Computed values

We ran PBE+D3 on InTe (indium monotelluride) in Fm-3m and found that its volume per atom is 30.3 Å3/atom. In experiments on it, the volume is 29.22 Å³/atom (diffraction).
When Hf8C3N3 in C2/m (+2% biaxial strain in the (001) plane) is calculated with DFT-PBEsol, the volume per atom is 13.8 Å3/atom.
When pyrochlore lutetium titanate (-2% biaxial strain in the (001) plane) is calculated with MACE-MPA-0 (machine-learned potential), the volume per atom is 11.2 Å3/atom.
We ran SevenNet-l3i5 (machine-learned potential) on Fe3CoB4 in Pm (-3.6% uniaxial strain along [010]) and found that its volume per atom is 7.9 Å3/atom.
When NiAs-type chromium monotelluride (+1% uniaxial strain along [11-20]) is calculated with DFT-PBEsol, the volume per atom is 21.0 Å3/atom. When unstrained CrTe (P63/mmc) is measured, the volume is 21.31 Å³/atom (diffraction).
We ran PET-OMat-S (machine-learned potential) on AlGaMgO4 in R3m (at 9 GPa) and found that its volume per atom is 10.1 Å3/atom.
When HfWCSi in R3m (+0.8% biaxial strain in the (0001) plane) is calculated with PET-MAD-S 1.6 (machine-learned potential), the volume per atom is 14.2 Å3/atom.
When CsVI3 in P63/mmc (spins alternating (0001) planes) is calculated with DFT-PBEsol, the volume per atom is 36.6 Å3/atom. When CsVI3 (P63/mmc) is measured, the volume is 38.72 Å³/atom (diffraction).
When Ti2MnIr in P4/mmm is calculated with DFT-PBEsol, the volume per atom is 13.5 Å3/atom.
We ran PET-OMAD-S+D3(BJ) (machine-learned potential) on Bi2O3 (bismuth trioxide) in Fd-3m (-0.5% biaxial strain in the (111) plane) and found that its volume per atom is 16.3 Å3/atom. In the lab, unstrained Bi2O3 (P-421c) shows a volume of 16.91 Å³/atom (diffraction).
We ran PET-OMat-S (machine-learned potential) on Mg2Cd2Se3Te in Cm (-1.2% biaxial strain in the (001) plane) and found that its volume per atom is 29.7 Å3/atom.
When WMo3Te8 in Imm2 is calculated with rev-vdW-DF2, the volume per atom is 25.4 Å3/atom.
We ran DFT-PBEsol on thortveitite-type YDS (+0.5% uniaxial strain along [010]) and found that its volume per atom is 12.9 Å3/atom. When unstrained Y2Si2O7 (C2/m) is measured, the volume is 12.92 Å³/atom (280 K, diffraction).
We ran PET-OMat-S (machine-learned potential) on ZrTi3Si4 in Pm (+0.75% biaxial strain in the (001) plane) and found that its volume per atom is 15.8 Å3/atom.
We ran MACE-MPA-0 (machine-learned potential) on VHfCN in P4/mmm and found that its volume per atom is 10.8 Å3/atom.
We ran PET-MAD-S 1.6+D3(BJ) (machine-learned potential) on GeMoN2F4 in Amm2 and found that its volume per atom is 14.8 Å3/atom.
When Y2ScInN4 in R3m is calculated with PET-OMAD-S (machine-learned potential), the volume per atom is 13.0 Å3/atom.
We ran PBE+U on BiMnO3 (bismuth manganite) in Pnma and found that its volume per atom is 12.5 Å3/atom.
When cubic perovskite PbMoO3 (at 6 GPa) is calculated with PET-OMAD-S (machine-learned potential), the volume per atom is 12.2 Å3/atom.
When K2PtSeS in Pmmm is calculated with DFT (LDA), the volume per atom is 23.9 Å3/atom.
We ran PET-OMat-S (machine-learned potential) on chalcopyrite silver gallium telluride and found that its volume per atom is 31.7 Å3/atom. Measurements on AgGaTe2 (I-42d) find a volume of 29.51 Å³/atom (diffraction).
When Fe2Co3Ga in P4/mmm (+3% biaxial strain in the (100) plane) is calculated with DFT-PBEsol, the volume per atom is 11.4 Å3/atom.
We ran MACE-MPA-0 (machine-learned potential) on YAlO3 (yttrium orthoaluminate) in Imma and found that its volume per atom is 10.4 Å3/atom. As measured, YAlO3 (P63/mmc) has a volume of 12.34 Å³/atom (diffraction).
We ran DFT-r2SCAN on Ti6BSi2 in P-62m (-0.8% biaxial strain in the (0001) plane) and found that its volume per atom is 14.4 Å3/atom. In experiments on unstrained Ti6BSi2 (P-62m), the volume is 14.86 Å³/atom (diffraction).
When Sn5SiGe6 in P31m (+1% biaxial strain in the (0001) plane) is calculated with GFN1-xTB (tight binding), the volume per atom is 27.5 Å3/atom.
When BaSrHf2O6 in P4/mmm (+0.5% uniaxial strain along [001]) is calculated with SCAN, the volume per atom is 14.0 Å3/atom.
We ran DFT-r2SCAN on Ti2PtPdSi4 in Pm (at 10 GPa) and found that its volume per atom is 13.9 Å3/atom.
When GeSi2 in C2/m (+1.2% uniaxial strain along [100]) is calculated with GFN1-xTB (tight binding), the volume per atom is 22.9 Å3/atom.
We ran SevenNet-0 (machine-learned potential) on Pb2TiSnO6 in P4/mmm and found that its volume per atom is 13.3 Å3/atom.
When Zn3HgTe4 in P-43m (P-42m order) is calculated with Stillinger-Weber (force field), the volume per atom is 29.6 Å3/atom.
When GeSi3O8 in P-4 is calculated with rigid-ion Morse (force field) (remark: doubtful), the volume per atom is 17.9 Å3/atom.
We ran GFN1-xTB (tight binding) on GaAs (gallium(III) arsenide) in P63/mmc and found that its volume per atom is 19.8 Å3/atom. Measurements on GaAs (F-43m) find a volume of 22.59 Å³/atom (diffraction).